Calculated properties

Within r²SCAN+rVV10, SnRu2Se4 in Pnma is found to have a volume of 21.1 Å³/atom.

ScAlO3 perovskite in Pnma was studied in r2SCAN, where its volume equals 9.6 Å³/atom. As measured, it has a volume of 9.30 Å³/atom (293 K, diffraction).

CuNbO3(CO2) in P4mm was studied in r²SCAN+rVV10, where its density equals 3.63 g/cm³, its energy above competing phases equals 283 meV/atom and its cohesive energy equals 5.74 eV/atom.

ScHf2N in P6_3/mmc was studied in r2SCAN, where its largest atomic moment equals 0.33 μB, its magnetisation equals 0.00 T, its size of the spin polarisation at Fermi level equals 0.00 % and its lead of parallel spins over the best other order equals -7 meV per magnetic atom.

Within PBEsol+DMFT at 600 K with a fixed double counting, NaY3Fe4Sn12 in Pm-3n (double counting: fixed, bands: pbesol, kelvin: 600) is found to have a magnetic ions' share of the states at the poorer edge of the gap by DMFT, taken as 0 if there is no gap or a wide band sets it of 0.00 %.

Within r2SCAN, ilmenite CoMnO3 is found to have a density of 5.67 g/cm³, an energy above competing phases of -5 meV/atom and a cohesive energy of 5.02 eV/atom.

Within r²SCAN+U, CaMnSiO5 in C2/c is found to have an energy of formation of -2.79 eV/atom.

ThCr2Si2-type BaCu2S2 was studied in AMSET (on r²SCAN's bands), where its mobility of electrons in the cell equals 59.7 cm²/(V s) and its mobility of holes in the cell equals 5.5 cm²/(V s).

Within r2SCAN, Mg2Ge3O8 in C2/m is found to have a bulk modulus of 162 GPa.

CoPd9Tl2As2 in Cmm2 was studied in r2SCAN, where its energy of formation equals -0.28 eV/atom.

Within PBEsol, Sc2Nb3VN6 in P6_3/mcm is found to have a bulk modulus of 290 GPa.

CuCoCr2Te6 in P-62m was studied in r²SCAN+rVV10, where its largest atomic moment equals 3.13 μB, its magnetisation equals 0.00 T, its size of the spin polarisation at Fermi level equals 0.00 % and its lead of parallel spins over the best other order equals -18 meV per magnetic atom.